Calculated properties

Q: What does optB88-vdW give for trigonal Al2CuRh (No. 156)?
A: The V/N is 14.4 Å^3/atom.

Q: What does GGA-PBE give for trigonal C2Mo2NTa (No. 164) (remark: doubtful: it includes the strain energy of another functional's geometry)?
A: The ΔHf is -0.22 eV atom⁻¹.

Task: estimate the PET-OMAD-S (machine-learned potential) result for rhombohedral yttrium oxyfluoride.
Answer: Hill shear modulus 61.79 GPa, isotropic Young's modulus in the Voigt–Reuss–Hill (VRH) scheme 161.2 GPa, c11 226.5 GPa, c12 95.49 GPa, c13 99.42 GPa and c33 194.6 GPa

Q: What does r²SCAN give for cubic NbTa (No. 221)?
A: The elastic-constant Debye temperature TD is 249.8 K.
When NbTa (alloy, Im-3m) is measured, the Debye temperature is 239 K (calorimetric, T³ term of normal-state heat capacity).

Task: estimate the PET-MAD-S 1.6 (machine-learned potential) result for NaLiCo2O4 (R-3m) (2 + 2 superlattice).
Answer: V/N 8.6 Å^3/atom

Task: estimate the GGA-PBEsol result for tetragonal Al2AsInN2 (No. 119) (remark: without LO-TO splitting).
Answer: top zone-centre optical mode 559 cm-1

Task: estimate the PET-OMAD-S (machine-learned potential) result for ScGa2AlN4 (Cmmm) (remark: without LO-TO splitting).
Answer: top zone-centre optical mode 651 cm-1

Q: What does GW (G0W0@PBE) give for cubic rubidium hexachloroplumbate (Rb2PbCl6) (No. 225)?
A: The theoretical band gap Eg is 2.87 eV.

Q: What does GGA-PBEsol give for trigonal NTiW (No. 156)?
A: The ⟨ρλ⟩ (orientational average) is 10.11 10⁻¹⁶ Ω m², the basal-plane resistivity scaling figure of merit (ρ0λ) is 10.44 10⁻¹⁶ Ω m², the out-of-plane (c-axis) ρλ product is 9.518 10⁻¹⁶ Ω m², the VRH Poisson's ratio is 0.278, the longitudinal wave velocity of the polycrystalline aggregate is 6.373 km/s and the transverse sound velocity vt of the polycrystalline aggregate is 3.534 km/s.

Task: estimate the r²SCAN result for trigonal CHfMoN (No. 156).
Answer: D(E) averaged from about 0.2 eV below to about 0.2 eV above EF 0.362 states/eV per atom and average band velocity magnitude at EF 3.556 10⁵ m/s

Task: estimate the GGA-PBEsol result for tetragonal GaHf2 (No. 140) (remark: without LO-TO splitting).
Answer: top zone-centre optical mode 242 cm-1

Task: estimate the GGA-PBEsol result for Ta (Im-3m) (+1% biaxial strain in the (001) plane, other dimensions held).
Answer: basal-plane resistivity scaling figure of merit (ρ0λ) 4.256 10⁻¹⁶ Ω m², out-of-plane (c-axis) ρλ product 4.162 10⁻¹⁶ Ω m², E_strained − E_unstrained 5.142 meV per atom and mean biaxial stress (tension positive) 4.330 GPa

Q: What does PET-OMat-S (machine-learned potential) give for trigonal MoN2W (No. 156)?
A: The c44 is 43.68 GPa, the VRH Poisson's ratio is 0.390, the longitudinal wave velocity of the polycrystalline aggregate is 5.821 km/s, the transverse sound velocity vt of the polycrystalline aggregate is 2.472 km/s and the elastic-constant Debye temperature TD is 364.8 K.

Q: What does GGA-PBEsol give for rock-salt barium sulfide (+0.75% (111) biaxial strain)?
A: The V/N is 32.1 Å^3/atom.
When unstrained BaS (Fm-3m) is measured, the volume is 32.58 Å³/atom (diffraction).

Q: What does GGA-PBEsol give for fcc titanium (+0.8% (111) biaxial strain)?
A: The V/N is 16.9 Å^3/atom.
Measurements on unstrained Ti (P63/mmc) find a volume of 17.66 Å³/atom (diffraction).

Q: What does GGA-PBEsol give for rhombohedral HgLa (No. 166)?
A: The elastic-constant Debye temperature TD is 140.7 K.

Task: estimate the GGA-PBEsol result for wurtzite silicon carbide (+1.5% (0001) biaxial strain).
Answer: unit-cell edge length a 3.122 Å, unit-cell parameter c 5.033 Å, mass density 3.134 g/cm³, average nearest-neighbor distance 1.901 Å, minimum first-shell coordination distance d_min of Si 1.901 Å and distance from silicon to the furthest atom in its first coordination sphere 1.905 Å
Measurements on unstrained SiC (2H wurtzite, P63mc) find a density of 3.2 g/cm³ (single crystal, X-ray density, X-ray diffraction). Measurements on unstrained SiC (α, hexagonal, P63mc) find a = 3.082, c = 5.039 Å.

Q: What does SevenNet-0 (machine-learned potential) give for trigonal CHf2O (No. 164) (remark: without LO-TO splitting)?
A: The top zone-centre optical mode is 519 cm-1.

Q: What does r²SCAN give for cubic trivanadium silicide (pressure: 9 GPa)?
A: The V/N is 12.3 Å^3/atom.
Experiment gives V3Si (Pm-3n) at ambient pressure a volume of 13.30 Å³/atom (diffraction).

Task: estimate the GGA-PBEsol result for galena (PbS) (Fm-3m) (started as rocksalt).
Answer: unit-cell edge length a 5.898 Å, mass density 7.747 g/cm³, average nearest-neighbor distance 2.949 Å and shortest Pb nearest-neighbor distance 2.949 Å
Measurements on it find a = 5.94 Å (300 K) and a density of 7.57 g/cm³ (295.55 K, synthetic).

Task: estimate the PBE+SOC result for silver (Ag) ([001], [110] shear strain component = +1.5%) (remark: doubtful).
Answer: D(E) averaged from about 0.2 eV below to about 0.2 eV above EF 0.271 states/eV per atom and E_strained − E_unstrained 0.241 meV per atom

Q: What does GGA-PBE give for orthorhombic AlBN2 (No. 26)?
A: The electron band mass is 0.68 m₀.

Q: What does GGA-PBE give for tetragonal O4SiSn (No. 82) (with the lattice vectors of GeSiO4) (remark: doubtful)?
A: The directional harmonic mean hole mass ⟨1/mh*⟩⁻¹ is 3.563 m₀.

Task: estimate the GGA-PBEsol result for AlB2-type yttrium diboride.
Answer: B0 173 GPa

Task: estimate the GGA-PBE result for tetragonal Cu2Ru (No. 139) (with the lattice vectors of RuAl2).
Answer: magnetic moment 0.48 Bohr magnetons per atom

Q: What does vdW-DF-cx give for perovskite KMgF3 (Pm-3m)?
A: The lowest q = 0 optical phonon frequency ν_opt (minus sign if imaginary) is 150.5 cm-1.

Q: What does GGA-PBEsol give for rhombohedral C2HfSi (No. 160) (+1% (0001) biaxial strain)?
A: The V/N is 13.2 Å^3/atom.

Q: What does PBE+SOC give for cubic AgTa3 (No. 221)?
A: The ΔHf is 0.28 eV atom⁻¹.

Q: What does GGA-PBEsol give for SnW3O8 (Immm)?
A: The average bond length from W to its 6 closest atoms is 2.015 Å.

Task: estimate the GGA-PBEsol result for CaAl2Si2-type As2BaMg2.
Answer: unit-cell edge length a 4.464 Å, unit-cell parameter c 7.654 Å, mass density 4.221 g/cm³ and average nearest-neighbor distance 2.823 Å

Q: What does GGA-PBEsol give for Heusler GaHfNi2 (remark: without LO-TO splitting)?
A: The top zone-centre optical mode is 197 cm-1.

Q: What does r²SCAN give for cubic potassium tantalate (KTaO3) (No. 221)?
A: The unit-cell edge length a is 3.996 Å, the mass density is 6.976 g/cm³, the average nearest-neighbor distance is 2.163 Å, the minimum first-shell coordination distance d_min of K is 2.826 Å and the distance from potassium to the furthest atom in its first coordination sphere is 2.826 Å.
Measurements on it find a = 3.989 Å (perovskite, cubic, 298 K) and a density of 7.015 g/cm³ (cubic, single crystal).